Simulation summary

Task: estimate the r²SCAN result for the (0 1 0) surface of lithium zinc germanate (Li2ZnGeO4) in Pc.
Answer: adsorption energy of H2O by r2SCAN -1.09 eV

Task: estimate the r2SCAN+rVV10 result for thallium(III) fluoride (TlF3) in Pnma.
Answer: volume 12.2 Å³/atom
Measurements on it find a volume of 12.25 Å³/atom (diffraction).